| compound | space group | measured | functional | C44 [GPa] | Poisson's ratio νH in the Hill approximation | isotropic aggregate VP [km/s] | vt (polycrystal) [km/s] | elastic-constant Debye temperature TD [K] |
|---|---|---|---|---|---|---|---|---|
| HfTaNb2N4 | P4mm | - | PET-OMat-S (machine-learned potential) | 54.28 | 0.334 | 6.203 | 3.100 | 463.6 |
| tetragonal SrPd2P2 | I4/mmm | Debye temperature = 302 K (single crystal, calorimetric, relaxation calorimetry) | PET-OMAD-S (machine-learned potential) | 65.24 | 0.296 | 5.125 | 2.760 | 355.7 |